DFT results

Within rVV10, dehydroxylated pyrophyllite (Al2Si4O11) (under biaxial strain of +2.25% in the (001) plane) is found to have a volume of 13.7 Å³/atom. When unstrained Al2Si4O11 (P-1) is measured, the volume is 13.06 Å³/atom (diffraction).
HfSeH2 (No. 166) (under biaxial strain of -1% in the (0001) plane) was studied in rVV10, where its lowest optical phonon at the zone centre (negative if imaginary) equals 43.37 cm⁻¹.
Ag3BiS4 (No. 121) was studied in r²SCAN+SOC, where its volume equals 24.9 Å³/atom.
Within DFT (r2SCAN), NaO2Cl (No. 15) (+1% [001] uniaxial strain) is found to have a lattice constant a of 6.501 Å, a lattice constant b of 6.383 Å, a lattice constant c of 6.495 Å, a density of 2.538 g/cm³, a mean distance to the nearest neighbour of 1.779 Å and a shortest distance from Na to its first shell of neighbours of 2.394 Å. Measurements on NaO2Cl (C2/c) find b = 6.442 Å (diffraction, on the paper's own axes). Measurements on unstrained NaO2Cl (C2/c) find a density of 2.468 g/cm³.
HfSSe (No. 156) was studied in HSE06+D3(BJ), where its volume equals 22.5 Å³/atom.
Within DFT-LDA, cubic Hf3N4 (I-43d) (+3% uniaxial strain along [110]) is found to have a theoretical band gap of 0.89 eV. In experiments on unstrained Hf3N4 (I-43d), the band gap is 1.8 eV (at an unstated temperature, by x-ray absorption and emission).
SrTaNO2 (Ima2) was studied in DFT (PBEsol), where its mean electron effective mass equals 0.46 m_e.
Within DFT (PBEsol), Ti3CN2 (No. 164) is found to have a resistivity times mean free path, ρλ (in the basal plane) of 7.820 10⁻¹⁶ Ω m², a resistivity times mean free path, ρλ (along c) of 7.497 10⁻¹⁶ Ω m², a Poisson's ratio (Hill average) of 0.212, a longitudinal speed of sound in a polycrystal of 10.26 km/s, a transverse speed of sound in a polycrystal of 6.206 km/s and an elastic Debye temperature of 964.6 K.